{"formula": "YScInN3", "sg": "I4mm", "xc": "PET-OMat-S (machine-learned potential)", "cell volume per atom [Å^3/atom]": 13.2}
{"formula": "Cs2AgAlF6", "sg": "Fm-3m", "xc": "PBEsol", "cell volume per atom [Å^3/atom]": 16.2}
{"formula": "ordered Hf0.5Zr0.5", "sg": "Cmmm", "case": "P = 1.5 GPa", "xc": "PET-OMAD-S (machine-learned potential)", "cell volume per atom [Å^3/atom]": 21.3}
{"formula": "cubic PbZrO3", "sg": "Pm-3m", "experiment": "PbZrO3 (Pbam): volume = 14.25 Å³/atom (300 K, diffraction)", "xc": "LDA", "cell volume per atom [Å^3/atom]": 13.9}
{"formula": "ZrCu", "sg": "P-6m2", "xc": "PBEsol", "cell volume per atom [Å^3/atom]": 17.2}
{"formula": "BaHfS3", "sg": "P4mm", "xc": "PBE", "cell volume per atom [Å^3/atom]": 25.1}
{"formula": "Sn2GeSe6", "sg": "C2/m", "case": "ε_biax = +1.2% in the (001) plane", "xc": "CHGNet 0.3.0+D3(BJ) (machine-learned potential)", "cell volume per atom [Å^3/atom]": 23.9}
{"formula": "LuRu2Si2", "sg": "I4/mmm", "experiment": "volume = 16.11 Å³/atom (diffraction)", "xc": "LDA", "cell volume per atom [Å^3/atom]": 15.6}
{"formula": "Ag5CuSn6", "sg": "P-3m1", "case": "ε_biax = -1.5% in the (0001) plane", "xc": "CHGNet 0.3.0 (machine-learned potential)", "cell volume per atom [Å^3/atom]": 22.9}
{"formula": "AgInAu2Sn", "sg": "P3m1", "case": "P = 4 GPa", "xc": "revPBE", "cell volume per atom [Å^3/atom]": 22.2}
{"formula": "HgZnSSe", "sg": "R3m", "case": "P = 4 GPa", "xc": "SevenNet-l3i5+D3(BJ) (machine-learned potential)", "cell volume per atom [Å^3/atom]": 22.7}
{"formula": "cotunnite HfO2", "experiment": "HfO2 (P21/c): volume = 11.53 Å³/atom (diffraction)", "xc": "MACE-MPA-0+D3(BJ) (machine-learned potential)", "cell volume per atom [Å^3/atom]": 9.9}